MnPSe3 (R-3); LDA (remark: not the ground state); volume: 21 Å³/atom
Y2Pd2Pb (P4/mbm); PET-OMat-S (machine-learned potential); volume: 23 Å³/atom [measured: volume = 21.95 Å³/atom (diffraction)]
θ-Al2Cu (I4/mcm); PET-OMAD-S (machine-learned potential); volume: 14 Å³/atom [measured: volume = 14.96 Å³/atom (diffraction)]
GeSi11 (P1); RPBE; volume: 21 Å³/atom
scheelite-type YVO4 (I41/a); PBEsol; volume: 12 Å³/atom [measured: YVO4 (I41/amd): volume = 13.28 Å³/atom (diffraction)]
InGaAlP3 (Cm); PBE; volume: 23 Å³/atom
Ta2W2Mo (Cm); PBEsol; volume: 16 Å³/atom
Nb3Co8 (C2/m); MACE-MPA-0 (machine-learned potential); volume: 13 Å³/atom